Computed values

compound & space group & case & measured & theory & result \\
\hline
GaYSb2 & P3m1 & - & - & DFT-r2SCAN & V/N 35 Å³/atom \\
InS & - & atomically thin sheet, uniaxially strained in-plane by +1.5%, normal to a shortest lattice vector, remaining dimensions unchanged & - & HSE06@PBE & ionisation energy 6.9 eV \\
MoTaC2 & P4/mmm & - & - & DFT-r2SCAN & second-order elastic constant C13 170.4 GPa; second-order elastic constant C33 675.7 GPa; second-order elastic constant C44 163.8 GPa; isotropic Poisson ratio (VRH) 0.258; aggregate compressional wave velocity V_P 7.225 km s⁻¹; transverse sound velocity v_t of the polycrystalline aggregate 4.128 km s⁻¹ \\
MnPSe3 & C2/m & at the lattice parameters of MnPS3 & unstrained MnPSe3 (layered rhombohedral, R-3): ordered moment 4.666 μB (powder, for Mn, 15 K, neutron magnetic PDF) & LDA+U & largest single-site spin moment (m_max) 4.287 μ_B \\